## hexagonal-diamond Ge (P63/mmc, hexagonal), ε_[1-100] = +2%, uniaxial
optB88-vdW results
remark: without LO-TO splitting
highest optical phonon frequency at Γ: 269 cm-1
experimental value: unstrained Ge (4-layer polytype, P63/mmc): highest zone-centre phonon = 299 cm⁻¹ (powder, Raman)

## Zr4AsN2S (P-6m2, hexagonal)
PBEsol results
remark: without LO-TO splitting
highest optical phonon frequency at Γ: 512 cm-1

## SrHfF6 (R-3m, rhombohedral)
PBEsol results
remark: without LO-TO splitting
highest optical phonon frequency at Γ: 610 cm-1

## Sc2ZrZn3 (P4/mmm, tetragonal)
PBEsol results
remark: without LO-TO splitting
highest optical phonon frequency at Γ: 214 cm-1

## ordered SnS0.4Te0.6 (Cm, monoclinic)
r²SCAN results
remark: without LO-TO splitting
highest optical phonon frequency at Γ: 224 cm-1

## GeAsSe (Pnna), +3% biaxial strain in the (001) plane, other dimensions held
r2SCAN+D3(BJ) results
remark: without LO-TO splitting
highest optical phonon frequency at Γ: 311 cm-1

## Mo2AlNi (Cmmm, orthorhombic)
PBEsol results
remark: without LO-TO splitting
highest optical phonon frequency at Γ: 389 cm-1

## Co2NbSi2 (I4/mmm, tetragonal), +1.6% (100) biaxial strain
r²SCAN results
remark: without LO-TO splitting
highest optical phonon frequency at Γ: 533 cm-1

## Ca4BiTe2Br (I4/mmm, tetragonal), 1 GPa
LDA results
remark: without LO-TO splitting
highest optical phonon frequency at Γ: 197 cm-1

## hcp Co (P63/mmc), +1.5% shear strain between [1-100] and [0001]
PET-OMat-S (machine-learned potential) results
remark: without LO-TO splitting
highest optical phonon frequency at Γ: 265 cm-1

## Sr2Pd (I4/mmm, tetragonal)
HSE06 results
remark: without LO-TO splitting
highest optical phonon frequency at Γ: 132 cm-1

## Ti2HfVGe2 (P-4m2, tetragonal)
PET-MAD-S 1.6 (machine-learned potential) results
remark: without LO-TO splitting
highest optical phonon frequency at Γ: 305 cm-1

## Heusler ZrPd2Al, +3% (001) biaxial strain
PBEsol results
remark: without LO-TO splitting
highest optical phonon frequency at Γ: 270 cm-1

## Rb2Cs2OBr2 (I4/mmm, tetragonal)
MACE-MPA-0 (machine-learned potential) results
remark: without LO-TO splitting
highest optical phonon frequency at Γ: 244 cm-1

## LiNO3 (R-3c, rhombohedral)
SevenNet-l3i5 (machine-learned potential) results
remark: without LO-TO splitting
highest optical phonon frequency at Γ: 1351 cm-1
experimental value: highest zone-centre phonon = 1385 cm⁻¹ (single crystal, polarized Raman spectroscopy)

## MgPt2Si2 (C2/m, monoclinic)
HSE06 results
remark: without LO-TO splitting
highest optical phonon frequency at Γ: 434 cm-1

## BiIn2ScTe6 (Cm, monoclinic)
r2SCAN+D3(BJ) results
remark: without LO-TO splitting
highest optical phonon frequency at Γ: 222 cm-1

## YNbN2 (R-3m)
HSE06 results
remark: without LO-TO splitting
highest optical phonon frequency at Γ: 557 cm-1

## Tl2NaInF6 (I4/m, tetragonal)
r²SCAN results
remark: without LO-TO splitting
highest optical phonon frequency at Γ: 506 cm-1

## LaCuS2 (P3m1, trigonal), [0001]–[1-100] shear strain: +0.75%
MACE-MPA-0 (machine-learned potential) results
remark: without LO-TO splitting
highest optical phonon frequency at Γ: 311 cm-1

## AgBSe2 (Cc, monoclinic), 4 GPa
r²SCAN results
remark: without LO-TO splitting
highest optical phonon frequency at Γ: 823 cm-1

## InGaAlSb3 (Cc, monoclinic)
PET-MAD-S 1.6 (machine-learned potential) results
remark: without LO-TO splitting
highest optical phonon frequency at Γ: 308 cm-1

## ordered Zn0.5Cd0.5N6 (P1, triclinic)
r²SCAN results
remark: without LO-TO splitting
highest optical phonon frequency at Γ: 2225 cm-1

## AuIrO2 (P63/mmc, hexagonal)
N12 results
remark: without LO-TO splitting
highest optical phonon frequency at Γ: 622 cm-1